Calculated properties

[PBEsol] TiVO4 (010) surface [P21/m], 3.7 Å thin film: theoretical bandgap energy = 0.2 eV
[r2SCAN0] CdSnO2 [Pm], neutral O vacancy (site 6 of 6), 24-atom cell: theoretical widest band gap in the vicinity of the Fermi level = 1.596 eV, theoretical electronic gap between occupied and empty levels = 1.596 eV
[LDA] BaZrPd2Sb2 [P-3m1], (11-20) surface, 9.1 Å film: DOS within ~0.2 eV of E_F = 0.433 states/eV per atom
[PBEsol] YScTi2O7 [C2]: enthalpy of formation = -3.4 eV per atom
[HSE06] Au2GaTe3 (010) surface [Cc], 19.7 Å thin film: electron work function = 5.3 eV
[r2SCAN+rVV10] NaInSi2O6 pyroxene, B substituting for Si (B(Si)), 1/8 substitution: substitution energy = 4.3 eV
[HISS] BaIrAs2, film, in (001) orientation,, approximately 11 Å thick, indexed in the unit cell of the ordered structure: DOS within ~0.2 eV of E_F = 0.336 states/eV per atom
[r2SCAN+rVV10] Mg4Ag5Bi [P4/mmm] (remark: doubtful): DOS within ~0.4 eV of E_F = 0.252 states/eV per atom
[r2SCAN] Si (silicon) [Ia-3], substitutional Ir (Ir(Si)), 1/64 substitution: lattice parameter along the a axis = 6.634 Å, mean dopant-site bond length (CN = 4) = 2.341 Å, change in average atomic volume = -0.619 %
[PET-MAD-S 1.6 (machine-learned potential)] V5Ga2Si [I4/mcm]: single-crystal elastic constant C44 = 88.46 GPa, VRH Poisson's ratio = 0.254
[SevenNet-l3i5+D3(BJ) (machine-learned potential)] MgB2F8 [C2/m]: incompressibility = 24 GPa
[TASK] K2Li3AgV2O8 [P-4]: electron effective mass m* = 2.78 m₀
[SevenNet-0 (machine-learned potential)] RbAgPtF6 [P312]: incompressibility = 20 GPa
[OFR2] ordered Ga0.2Al0.8As0.2Sb0.8 [R3m], Te substituting for Sb (Te(Sb)) (site 3 of 4), 1/28 substitution (remark: doubtful: it includes the strain energy of another functional's geometry): substitution energy = -0.1 eV
[r2SCAN] Sr2ZnAsBi [P-1], Ca substituting for Sr (Ca(Sr)) (3-fold site), 1/12 substitution: substitution energy = 0.2 eV
[SOGGA] LaCo2P2 [P4/nmm]: DOS within ~0.2 eV of E_F = 0.588 states/eV per atom, spin polarization P close to the Fermi level = 3.37 %, maximum atom-resolved spin moment = 0.672 Bohr magnetons [measured: LaCo2P2 (tetragonal, I4/mmm): ordered moment = 0.4 μB (for Co)]
[r2SCAN] Cs2HgI4 (cesium tetraiodomercurate) [P21], Se substituting for I (Se(I)) (site 3 of 4), 1/16 substitution: lattice parameter along the a axis = 7.971 Å, b-axis lattice constant = 8.211 Å, c lattice constant = 11.21 Å, ⟨d_NN⟩ at the dopant site = 2.535 Å, change in average atomic volume = -2.760 %
[PBEsol] ScIn2GaO6 [R3]: enthalpy of formation = -2.2 eV per atom
[evGW0@PBEsol] BeZn3S2Se2 [Cmm2]: theoretical widest band gap in the vicinity of the Fermi level = 3.275 eV, theoretical electronic gap between occupied and empty levels = 3.275 eV
[evGW0@r2SCAN] Ga2AsSb [I-42d]: theoretical bandgap energy = 1.3 eV [measured: GaAs0.5Sb0.5 (alloy, F-43m): band gap = 0.81 eV]
[HSE06] Sn2Si2Ge3 [Cm], Sb substituting for Si (Sb(Si)) (site 2 of 4), 1/12 substitution: theoretical electronic gap between occupied and empty levels = 0.000 eV
[r2SCAN+D3(BJ)] HfSbSe4 [C2/m], sheet, 4 layers (remark: doubtful): electron work function = 5.8 eV
[DD-RSH-CAM] ordered Ge0.375Si0.625 [P-4m2], Sn substituting for Si (Sn(Si)) (next to 2 Ge and 2 Si), 1/20 substitution: theoretical widest band gap in the vicinity of the Fermi level = 0.874 eV, theoretical electronic gap between occupied and empty levels = 0.874 eV
[HISS+SOC] Cu3AlIn2Se6 [C2]: theoretical bandgap energy = 1.4 eV
[r2SCAN] Ag2Cu5 (100) surface [I4/mmm], 4.1 Å thin film: E_surf = 1.5 J/m2
[HSE06] ordered Mg0.25Zn0.75Te (11-20) surface [P3m1], 6.5 Å thin film: theoretical direct gap E_g,dir = 3.062 eV [measured: bulk Mg0.25Zn0.75Te (alloy, F-43m): band gap = 2.4 eV (UV-vis-NIR transmittance)]
[r2SCAN+rVV10+SOC] Ge2SnF8 [C2/m], 2D sheet, number of layers: 3: E_vac − E_CBM = 3.4 eV
[N12] NbMo2Se4Te2 [Cm] (remark: doubtful: it includes the strain energy of another functional's geometry): enthalpy of formation = -0.6 eV per atom
[r2SCAN] Ta5Mo4Co [P4/mmm]: DOS within ~0.2 eV of E_F = 0.645 states/eV per atom
[r2SCAN] MgNiP [P63/mmc], Se substituting for P, 1 in 8: substitution energy = 0.2 eV
[PET-OMat-S (machine-learned potential)] Co3Zn [P-6m2]: mean atomic volume = 12 A^3/atom
[r2SCAN] CrPdP, film, in (10-10) orientation,, ~11 Å thick, outermost Cr replaced by Mo (remark: doubtful): DOS within ~0.2 eV of E_F = 0.421 states/eV per atom, spin polarization P close to the Fermi level = 27.33 %, maximum atom-resolved spin moment = 3.409 Bohr magnetons